Computed values

formula & space group & method & remark & bulk modulus [GPa] & expt. \\
\hline
Mg$_{2}$Pt$_{3}$O$_{8}$ & R$\bar{3}$m, No. 166 & GGA-PBEsol & - & 141 & - \\
LiAgO & I4/mmm, No. 139 & r²SCAN & - & 73 & - \\
rock-salt PbSe & Fm-3m & rev-vdW-DF2 & - & 50 & bulk modulus = 54.1 GPa \\
ScBi2SbTe6 & Cm & PET-MAD-S 1.6+D3(BJ) (machine-learned potential) & - & 30 & - \\
Cs4Ag2SbBi & Amm2 & PET-MAD-S 1.6 (machine-learned potential) & - & 15 & - \\
β-lanthanum & - & r²SCAN & - & 22 & bulk modulus = 23.1 GPa (fcc) \\
In$_{12}$P$_{6}$As$_{3}$BiSb$_{2}$ & P1, No. 1 & PET-OMat-S (machine-learned potential) & - & 46 & - \\
In5As3Sb2 & I-4m2 & GGA-PBEsol & - & 50 & - \\
CoAl$_{2}$ & P$\bar{3}$m1, No. 164 & MEAM (force field) & doubtful: it relaxed to a cell whose proportions differ from the given one's by over 8% & 123 & - \\
MgZnAl4Se8 & F-43m & GGA-PBEsol & - & 71 & - \\
FeCoNi & P3m1 & EAM (force field) & - & 156 & FeCoNi (alloy, Fm-3m): bulk modulus = 177 GPa (from single-crystal sound velocities) \\
BiSbSe$_{3}$ & R3m, No. 160 & PET-OMAD-S+D3(BJ) (machine-learned potential) & - & 49 & - \\